First-principles data

Compound, Space group, Theory, Remark, Result, experiment
CuBr2, C2/m, optB88-vdW//rev-vdW-DF2, not checked against measurements; has imaginary modes; open d shells are described poorly without a U, formation enthalpy (from solid Cu and Br₂ gas) -0.6 eV per atom, -
ZrZn₂₂, Fd-3m, RPBE//rev-vdW-DF2, not checked against measurements, formation enthalpy -0.1 eV per atom, -
rock-salt ZrN, Fm-3m, rev-vdW-DF2, not checked against measurements, formation enthalpy -1.9 eV per atom, formation enthalpy -1.89 eV/atom (298 K)
Ni5P4, P63mc, optB88-vdW//rev-vdW-DF2, not checked against measurements, formation enthalpy (from solid Ni and black phosphorus) -0.4 eV per atom, -
CoSi₂, Fm-3m, RPBE on r2SCAN geometries, -, formation enthalpy -0.4 eV per atom, formation enthalpy -103 kJ/mol
TaCl4, C2/m, rev-vdW-DF2, not checked against measurements, formation enthalpy -1.5 eV per atom, "formation enthalpy -705 kJ/mol (monoclinic, 298 K)"
WOCl₃, P4₂/mnm, optB88-vdW//rev-vdW-DF2, not checked against measurements; has imaginary modes, formation enthalpy (from solid W and O₂ gas and Cl₂ gas) -1.5 eV per atom, -
D022 VAl₃, -, RPBE//rev-vdW-DF2, -, formation enthalpy -0.3 eV per atom, "formation enthalpy -111 kJ/mol (at 298 K, by calorimetry)"
OsAl, Pm-3m, PBEsol on rescaled r2SCAN geometries, -, formation enthalpy -0.4 eV per atom, "formation enthalpy -77 kJ/mol, or -0.399 eV/atom (powder, direct synthesis calorimetry)"
MoF₅, C2/m, r2SCAN+rVV10//rev-vdW-DF2, not checked against measurements; has imaginary modes; open d shells are described poorly without a U, formation enthalpy -2.7 eV per atom, "formation enthalpy -1387.4 kJ/mol, or -2.3966 eV/atom (monoclinic, 298 K)"
cubic TiBr₄, -, RPBE//rev-vdW-DF2, not checked against measurements, formation enthalpy (from solid Ti and Br₂ gas) -1.2 eV per atom, -
orthorhombic V₂O₅, Pmmn, optB88-vdW//rev-vdW-DF2, not checked against measurements; has imaginary modes, formation enthalpy -2.5 eV per atom, "formation enthalpy -1550 kJ/mol (298 K, Kubaschewski thermochemical tables)"